Calculated properties

Formula	Space group	Case	measured	Theory	Result
zirconium silicon telluride (ZrSiTe)	P4/nmm	-	volume = 21.58 Å³/atom (diffraction)	PET-OMAD-S (machine-learned potential)	mean atomic volume 20.8 Å^3/atom
GeSe2	Fdd2	(010) surface, 21.6 Å film	-	DFT-PBEsol	EA 4.48 eV